DFT results

According to r2SCAN meta-GGA, Ni substituting for Pd in La2PdAs2 (P63/mmc) (1 in 6) has a lattice constant a of 4.376 Å, a lattice constant c of 15.20 Å, a mean distance from the doped site to its 3 nearest neighbours of 2.411 Å and a change in volume per atom of -0.860 %.
At the DD-r²SCANH level, Se at the O position in orthorhombic RaPdO2 (Cmcm) (1 of 16 replaced) shows a calculated widest gap near the Fermi level of 2.793 eV and a calculated gap between filled and empty levels of 2.793 eV.
According to HSE06 hybrid DFT, the (100) facet of monoclinic Co2Ni3Al2 (C2/m) (7.5 Å thick) has a density of states within about 0.2 eV of the Fermi level of 0.206 states/eV per atom and a spin polarisation near the Fermi level of -10.94 %.
According to MACE-MPA-0 (machine-learned potential), monoclinic ZrF4 (P21/c) has a volume of 12.7 Å³ per atom. Measurements on ZrF4 (P42/m) find a volume of 12.04 Å³/atom (293 K, diffraction).
At the TM level, 3R-AgAlO2 shows a calculated widest gap near the Fermi level of 1.576 eV and a calculated gap between filled and empty levels of 1.576 eV. Experimentally, it has a band gap of 3.2 eV (3-layer polytype, powder, diffuse reflectance).
According to r2SCAN meta-GGA, CaLa3In8 (R3m) has a density of 6.994 g/cm³, a mean distance to the nearest neighbour of 3.236 Å, a lattice constant a of 6.135 Å, a lattice constant c of 30.06 Å and a mean distance from La to its 16 nearest neighbours of 3.638 Å.
At the PBEsol+DMFT level, ZnV2O4 (I41/amd) (remark: not the ground state) shows a largest lasting moment of a d shell in the paramagnet of 1.915 μB and a largest instantaneous moment of a d shell of 2.138 μB.
At the DFT (PBEsol) level, Cs8S2TeSe (C2/m) (remark: doubtful: it relaxed to a cell whose proportions differ from the given one's by over 8%) shows a longitudinal speed of sound in a polycrystal of 2.311 km/s, a transverse speed of sound in a polycrystal of 1.151 km/s and an elastic Debye temperature of 106.2 K.
According to r2SCAN meta-GGA, the (110) facet of tetragonal VRu3Si2 (P4/mmm) (4.1 Å thick) has a density of states within about 0.2 eV of the Fermi level of 0.788 states/eV per atom, a spin polarisation near the Fermi level of -4.67 % and a largest spin moment on one atom of 0.118 μB.
According to DFT-LDA, monoclinic Zr6CN3 (C2) (remark: doubtful: it includes the strain energy of another functional's geometry) has an energy of mixing from Zr3N2 and Zr3C2 in the Immm structure of -18.04 meV/atom.
At the r2SCAN meta-GGA level, the (010) facet of orthorhombic Sc3FeC4 (Immm) (8.6 Å thick) shows a mean distance to the nearest neighbour of 1.811 Å, a distance between the film's outermost nuclei of 7.695 Å and a shortest distance between two atoms of 1.341 Å.
According to PBEsol+DMFT, a neutral Cr interstitial in cubic K3CrH6 (Fm-3m) (supercell of 40 atoms) has a largest lasting moment of a d shell in the paramagnet of 4.302 μB and a largest instantaneous moment of a d shell of 4.376 μB.
According to SevenNet-0 (machine-learned potential), a neutral O-site vacancy (site 1 of 2) in orthorhombic TaO2F (Imma) (32-atom simulation cell, with respect to the elemental phases) has a formation energy of 5.16 eV.
At the HSE06 hybrid DFT level, N at the C position (next to 3 Ta and 3 Ti) in trigonal Ti2TaAlC2 (P-3m1) (1 of 16 replaced) (remark: doubtful) shows a substitution energy of -1.09 eV.
At the DFT-LDA level, Br at the Se position (site 6 of 9) in triclinic Ti2Sn3SSe9 (P1) (1 of 18 replaced) (remark: doubtful: it includes the strain energy of another functional's geometry) shows a substitution energy of -1.28 eV.
At the r²SCAN+SOC level, the (100) facet of tetragonal TiAu4 (I4/m) (12.9 Å thick) shows a density of states within about 0.2 eV of the Fermi level of 0.518 states/eV per atom.